Calculated properties

K3Cu3P2 [R-3m], at 2 GPa
functional: LMBJ
computed smallest direct gap: 1.649 eV

Ca2La2Ag2SeS5 [Cm]
functional: DFT-HSE06
computed smallest direct gap: 1.771 eV

Cs3RbPd2Te4 [C2], at 1 GPa
functional: DFT-PBEsol
computed smallest direct gap: 0.922 eV

AgAuS [P2_1/m], -1% biaxial strain in the (100) plane
functional: r2SCANh
computed smallest direct gap: 0.939 eV

ScKF4 [P4/mmm], on the lattice of ScAgF4
functional: DFT-HSE06
computed smallest direct gap: 7.840 eV

Li2Zn2AsP [Cm], -1.2% uniaxial strain along [100]
functional: DFT-HSE06
computed smallest direct gap: 1.660 eV

tellurium(IV) oxide (TeO2) [C2], -1.5% biaxial strain in the (100) plane
functional: DFT-HSE06
computed smallest direct gap: 4.399 eV
experimental value: unstrained TeO2 (alpha-TeO2 (paratellurite), P41212): smallest direct gap 3.79 eV (powder, diffuse reflectance spectroscopy)

LiCu2BiS4 [I-42m], +1.5% biaxial strain in the (001) plane, other dimensions held
functional: DFT-HSE06
remark: doubtful
computed smallest direct gap: 0.257 eV